First-principles data

formula & symmetry & case & functional & remark & result & experiment \\
\hline
LaSi (lanthanum monosilicide) & No. 63 & keeping the YbSi lattice & PET-OMat-S (machine-learned potential) & without LO-TO splitting & highest-frequency Γ mode without LO–TO splitting 432 cm^-1 & - \\
Li2PdSe2 & No. 71 & - & GGA-PBE & - & conduction-band effective mass 0.28 m_0 & - \\
MnCr2S4 (manganese thiochromite) & No. 12 & uniaxially strained by +2.4% along [010], zero transverse strain & CHGNet 0.3.0 (machine-learned potential) & - & elastic strain energy 2.723 meV/atom; σ (uniaxial, tension positive) 2.337 GPa & - \\
antifluorite dimagnesium stannide & No. 225 & - & WC & - & v_L (polycrystal) 4.763 km s⁻¹; aggregate shear-wave velocity V_S 2.805 km s⁻¹; Debye temperature from elastic constants 314.4 K & Debye temperature = 340 K (from elastic constants, from measured elastic constants) \\
GaAlP2 & Pmn21 & - & GGA-PBEsol & - & softest optical mode frequency at q = 0 (negative if unstable) 94.06 cm^-1; direction-averaged optical dielectric constant 9.396; n_∞ (orientational average) 3.065 & - \\
ordered GeS0.5Te0.5 & No. 6 & (001) plane strained biaxially by +1.6%, remaining dimensions unchanged & GGA-PBE & - & average nearest-neighbor distance 2.568 Å; minimum first-shell coordination distance d_min of Ge 2.432 Å; distance from germanium to the furthest atom in its first coordination sphere 2.558 Å & - \\
YScAl2O6 & P-3m1 & +1% biaxial strain in the (10-10) plane & GGA-PBE & - & atomic volume 11.4 Å³/atom & - \\
MoReS4 & Pm & +1% uniaxial strain along [100] & r²SCAN+D3(BJ) & - & atomic volume 17.8 Å³/atom & - \\
FePt3Ni2 & No. 47 & biaxially strained by +1% in the (001) plane & GGA-PBE & doubtful & density of states N(E) averaged over approximately E_F ± 0.4 eV 1.229 states/eV per atom; spin polarisation in the vicinity of the Fermi level -42.53 %; maximum spin magnetic moment on a single atom 3.027 μB; elastic strain energy 3.154 meV/atom & - \\
ordered Hf0.375Ti0.625Si & No. 6 & - & PET-MAD-S 1.6 (machine-learned potential) & - & atomic volume 15.7 Å³/atom & - \\
C54 titanium disilicide & No. 70 & biaxially strained by +2% in the (001) plane & DFT-LDA & - & atomic volume 14.0 Å³/atom & unstrained TiSi2 (Fddd): volume = 14.14 Å³/atom (diffraction) \\
CdNi3O4 & No. 1 & - & PBE+U & - & unit-cell parameter a 5.673 Å; length of lattice vector b 5.673 Å; c 5.710 Å & - \\